DFT results

DD-RSH-CAM gives tetragonal Ba2ZnF6 (barium zinc fluoride) in I4/mmm, tetragonal (-3% isotropic strain within the (110) plane) a calculated smallest direct gap of 11.24 eV.
DD-RSH-CAM gives monoclinic CuBS2 in P2_1, monoclinic (uniaxial strain ε = +1.5% along [001]) a calculated band gap of 2.58 eV. Experimentally, unstrained CuBS2 (I-42d) has a band gap of 3.61 eV (powder, UV-Vis diffuse reflectance).
HSE predicts that rhombohedral ZnSe (zinc selenide) in R3m, rhombohedral has a volume of 23.2 Å³ per atom. Experimentally, ZnSe (F-43m) has a volume of 22.76 Å³/atom (diffraction).
GGA-PBEsol gives rhombohedral Mo6Al7 intermetallic in R-3m, rhombohedral a volume of 14.6 Å³ per atom.
r²SCAN gives tetragonal CuCdGe2As4 in I-4, tetragonal (-1.2% isotropic strain within the (001) plane) a volume of 23.0 Å³ per atom.
HISS gives orthorhombic ordered Ir2Si0.5Ge0.5 in Pmn2_1, orthorhombic (+5.4% shear deformation between [100] and [001]) a calculated band gap of 0.00 eV.
HSE gives tetragonal ordered Sn0.75Si0.25O2 in I-42m, tetragonal (lattice fixed to that of Zr3SiO8) a calculated smallest direct gap of 3.003 eV and a hole mass (harmonic mean over directions) of 1.098 m_e.
HSE predicts that tetragonal Y2PdMn3Al4 intermetallic in P-4m2, tetragonal has a net magnetic moment of 1.24 μB per atom.